compound; symmetry; case; functional; bulk modulus [GPa]; expt.
orthorhombic ordered Sn₀.₅Ge₀.₅O₂; Cmmm, #65; -; DFT-PBE; 173; -
Hf2VN3; P-3m1; -; MACE-MPA-0 (machine-learned potential); 264; -
CrNbO4; Cmmm; -; PET-OMat-S (machine-learned potential); 196; CrNbO4 (alloy, P42/mnm): bulk modulus 180 GPa
B1 PbS; -; relaxed from R3m; DFT (LDA); 65; bulk modulus 62.2 GPa (300 K)
Eu2ZnAl3; R-3m; -; MACE-MPA-0 (machine-learned potential); 52; -
hexagonal close-packed Al; -; -; EAM (force field); 72; Al (Fm-3m): bulk modulus 70 GPa (typical value)
trigonal Ga₂AlSb₂As; P3m1, #156; -; PET-OMat-S (machine-learned potential); 50; -
hexagonal TaB₂; -; -; DFT-PBEsol; 319; bulk modulus 336.3 GPa (AlB2-type hexagonal, powder, equation of state from high-pressure X-ray diffraction)
WMoSe2Te2; P-6m2; -; MACE-MPA-0+D3(BJ) (machine-learned potential); 61; -
tetragonal Cd₆STe₅; P4̄m2, #115; -; PET-MAD-S 1.6 (machine-learned potential); 41; -
trigonal ordered ReS₀.₅Se₁.₅; P3̄m1, #164; -; PBE+D3(BJ); 45; -
SiGe; P63/mmc; on the lattice of SiSn; DFT-PBEsol; 25; -